[r2SCAN0] cesium rhodium nickel sulfide (Cs2Rh2NiS4) (Cmme): calculated smallest direct gap = 1.232 eV
[HSE06] Rb2LiSbF6 (Fm-3m): calculated smallest direct gap = 5.737 eV
[r2SCAN+D3(BJ)] C20H16Cl4Cu4P4 (P-1): calculated smallest direct gap = 1.673 eV
[HSE06+D3] C14H18Cu2Cl4N2 (C2/m), on the lattice of C14H18Au2Cl4N2: calculated smallest direct gap = 1.501 eV
[CAM-B3LYP] CoPTe (P2_13): calculated smallest direct gap = 4.033 eV
[r2SCAN] lead tin sulfide (Pb4SnS5) (R-3m): calculated smallest direct gap = 0.429 eV
[HSE06] RbAlAsH (P6_3mc), same cell size and shape as RbAlPH: calculated smallest direct gap = 3.157 eV, shear modulus (Hill average) = 26.82 GPa, Young's modulus (Hill average) = 67.88 GPa, elastic constant C11 = 97.99 GPa, elastic constant C12 = 43.90 GPa, elastic constant C13 = 25.27 GPa
[RS-DDH] Li4SiGeS6 (Cm), (001) plane strained biaxially by -1.5%: calculated smallest direct gap = 2.867 eV
[HSE06] potassium lead fluoride (KPb2F5) (I4/mmm): calculated smallest direct gap = 5.068 eV
[HSE06@PBE] SnSiGeO6 (P1), +2.4% biaxial strain in the (010) plane: calculated smallest direct gap = 4.963 eV
[HSE06] cesium potassium copper carbide (CsKCu2C4) (P4/mmm): calculated smallest direct gap = 2.957 eV, median energy of the optical transitions = 6.159 eV
[HSEsol] Ca5BiPO2 (Cm): calculated smallest direct gap = 2.005 eV, median energy of the optical transitions = 4.334 eV
[HSE06] Ga2S2Te (I4_1md), uniaxially strained by +0.5% along [100]: calculated smallest direct gap = 3.204 eV
[HSE06] moissanite-6H (SiC): calculated smallest direct gap = 4.125 eV, shear modulus (Hill average) = 201.3 GPa, Young's modulus (Hill average) = 468.9 GPa, elastic constant C11 = 526.3 GPa, elastic constant C12 = 116.8 GPa, elastic constant C13 = 58.14 GPa; vs measured: shear modulus 183 GPa (α (mainly 6H), ceramic, pressureless sintered with B, residual graphite, density 3.163 g/cm3, ultrasonic wave speeds), Young's modulus 450 GPa (α (6H)), C11 500 GPa (6H, 70 to 300 K), C12 92 GPa (6H, single crystal, 298 K, mixed polytype specimen, predominantly 6H), C13 50 GPa (6H, single crystal); SiC (cubic, F-43m): smallest direct gap 6.0 eV (300 K)
[r2SCAN+D3(BJ)] SiO2 (P2_1): calculated smallest direct gap = 6.387 eV; vs measured: SiO2 (P42/mnm): optical gap 8.75 eV (single crystal, 290 K, optical absorption threshold)
[r2SCAN] ScInN2 (P3m1), -1.2% uniaxial strain along [0001]: calculated smallest direct gap = 1.182 eV
[evGW@r2SCAN] Ba3SrTaNbO9 (P3m1), (0001) plane strained biaxially by +2%: calculated smallest direct gap = 5.435 eV
[HSE06] Cd3Zn5S6Te2 (P3m1): calculated smallest direct gap = 1.166 eV
[HSE06] Zr2NiS4 (Cm), -4.5% uniaxial strain along [010], other dimensions held: calculated smallest direct gap = 0.449 eV
[evGW@r2SCAN] Hg3Al2Se6 (R3): calculated smallest direct gap = 1.660 eV
[HSE06] barium silver gold oxide (Ba4AgAuO6) (Cmcm): calculated smallest direct gap = 3.101 eV
[DD-r2SCANH] LuAlH6 (R-3m), at 8 GPa: calculated smallest direct gap = 4.008 eV
[PBE0-1/3] Cd4SSe2Te (P-4m2), uniaxially strained by -0.5% along [001]: calculated smallest direct gap = 2.611 eV
[HSE06] cadmium arsenide (CdAs2) (I4_122), (100) plane strained biaxially by +0.8%: calculated smallest direct gap = 1.477 eV, energy relative to the unstrained cell = 0.467 meV/atom, mean in-plane stress, positive in tension = 0.454 GPa